{"formula": "CuPt-type In0.5Al0.5P", "xc": "BLYP", "calculated energy gap [eV]": 1.4, "experiment": "In0.5Al0.5P (alloy, F-43m): smallest direct gap 2.69 eV (film, 5 K)"}